Computed values

compound	space group	case	experimental value	method	remark	result
monoclinic perovskite BiMnO<sub>3</sub>	C2/c	-	-	BLYP	of the electrons alone, at long wavelengths	index of refraction 2.95; birefringence 0.199
Rb<sub>2</sub>AgVS<sub>4</sub>	Fddd	structure relaxed with r2SCAN+rVV10	-	HISS	-	calculated smallest valence-to-conduction band separation at the same k-point 2.85 eV
Pd<sub>2</sub>ZrGa	Fm-3m	-	-	DFT-r2SCAN	-	heat of formation -0.75 eV/atom
beta-NaBH<sub>4</sub>	P4<sub>2</sub>/nmc	-	-	B3LYP	-	calculated smallest valence-to-conduction band separation at the same k-point 8.21 eV
La<sub>3</sub>Te<sub>4</sub>	I-43d	-	a = 9.619 Å (diffraction)	MS2	-	a-axis lattice constant 9.589 Å
Pb<sub>2</sub>NbO<sub>2</sub>(SeO<sub>3</sub>)<sub>2</sub>Cl	P2<sub>1</sub>	-	Pb2NbO2(SeO3)2Cl (monoclinic): band gap = 3.67 eV	vdW-DF-cx	-	calculated E<sub>g</sub> 2.42 eV
KVO3	Pbcm	-	-	B3LYP	-	electronic dielectric constant 2.88
BaSn<sub>2</sub>S<sub>5</sub>	Pccn	-	a = 6.674, b = 10.607, c = 11.394 Å (293 K, diffraction, on the paper's own axes)	vdW-DF3-opt2	-	a-axis lattice constant 6.701 Å; cell parameter along the b axis 10.696 Å; unit cell dimension c 11.234 Å
C15 HfZn<sub>2</sub>	-	-	Debye temperature = 289 K (cubic Laves, MgCu2 type, calorimetric, low-temperature heat capacity)	optB88-vdW	-	sound velocity, longitudinal 4.25 km/s; S-wave velocity V<sub>S</sub> 2.31 km/s; Debye temperature θ<sub>D</sub> 302 K
NbSbO<sub>4</sub>	Pna2<sub>1</sub>	-	a = 5.557, b = 4.932, c = 11.795 Å (diffraction, on the paper's own axes)	revPBE+D3	-	a-axis lattice constant 5.574 Å; cell parameter along the b axis 4.911 Å; unit cell dimension c 11.847 Å
high-temperature Ru<sub>2</sub>Ge<sub>3</sub>	-	-	band gap = 0.34 eV (tetragonal (high-temperature), high-temperature phase, from resistivity, resistivity vs temperature)	DFT (LDA)	-	calculated E<sub>g</sub> 0.34 eV
monoclinic Ag<sub>3</sub>VO<sub>4</sub>	-	-	a = 10.188, b = 4.975, c = 10.201 Å (single crystal, 153 K, single-crystal X-ray diffraction, on the paper's own axes)	r2SCAN+rVV10	-	a-axis lattice constant 9.834 Å; cell parameter along the b axis 4.973 Å; unit cell dimension c 10.180 Å; unit cell parameter beta 115.15 deg
MgNi3C	Pm-3m	-	-	BLYP	-	heat of formation -0.14 eV/atom
Cs<sub>5</sub>P<sub>5</sub>Se<sub>12</sub>	P-4	-	a = 13.968, c = 7.546 Å (292 K, diffraction)	BEEF-vdW	-	a-axis lattice constant 14.367 Å; unit cell dimension c 7.847 Å
Ba<sub>3</sub>Gd<sub>2</sub>P<sub>4</sub>S<sub>16</sub>	Pbcn	-	-	DFT-HSE06	-	calculated E<sub>g</sub> 3.47 eV
cubic SrTiO<sub>3</sub>	Pm-3m	-	volume = 11.91 Å³/atom (diffraction)	rVV10	-	V/N 12.3 Å3/atom
GdScS<sub>3</sub>	Pnma	-	band gap = 2.1 eV (optical band gap)	HSEsol	-	calculated smallest valence-to-conduction band separation at the same k-point 2.80 eV
α-MnS	-	-	volume = 17.82 Å³/atom (diffraction)	AM05	-	V/N 24.9 Å3/atom
Lu<sub>5</sub>Sn<sub>3</sub>	P6<sub>3</sub>/mcm	-	-	AM05	-	a-axis lattice constant 8.660 Å; unit cell dimension c 6.282 Å
Hf<sub>2</sub>InC MAX phase	-	-	-	r2SCANh	-	heat of formation -0.85 eV/atom
CsMnBr<sub>3</sub>	P6<sub>3</sub>/mmc	-	-	DFT-PBEsol	-	heat of formation -1.19 eV/atom
AuCd-type MoPt	-	-	-	vdW-DF3-opt2	-	heat of formation -0.35 eV/atom
VOCl	Pmmn	-	ordered moment = 1.3 μB (for V, roughly, at 2 K, by neutron diffraction, on a powder)	B3LYP	it relaxed far from the starting structure	spin magnetic moment μ<sub>S</sub> on the vanadium atom 1.53 μB
SrGeO3	Pm-3m	-	-	r2SCAN+D3	-	C33 343 GPa; C44 167 GPa; C66 167 GPa
ZnGa<sub>2</sub>O<sub>4</sub> spinel	-	-	-	SCAN	-	heat of formation -1.98 eV/atom
alpha-SnSe	-	-	formation enthalpy = -21.7 kcal/mol (298 K, hot-zone calorimetry)	PET-OMat (a learned potential that was trained on PBE), at its own relaxed structure and not DFT's	-	heat of formation -0.44 eV/atom
ferroelectric LiTaO<sub>3</sub>	R3c	-	volume = 10.57 Å³/atom (293 K, diffraction)	optB88-vdW	-	V/N 10.7 Å3/atom
Nb<sub>2</sub>CAs MAX phase	P6<sub>3</sub>/mmc	-	-	DFT-HSE06	-	V/N 14.1 Å3/atom
CsVO<sub>3</sub>	Pbcm	-	a = 5.393, b = 12.249, c = 5.786 Å (diffraction, on the paper's own axes)	optB88-vdW	-	a-axis lattice constant 5.417 Å; cell parameter along the b axis 12.151 Å; unit cell dimension c 5.807 Å
BaCuSF	P4/nmm	-	-	r2SCANh	-	V/N 19.0 Å3/atom
A15 V<sub>3</sub>Sn	Pm-3n	-	a = 4.96 Å (beta-W type, polycrystal, X-ray diffraction)	PBE0	-	a-axis lattice constant 5.088 Å
Na<sub>2</sub>ZnSn<sub>2</sub>S<sub>6</sub>	Fdd2	-	band gap = 2.71 eV (orthorhombic)	B3LYP	-	calculated E<sub>g</sub> 2.99 eV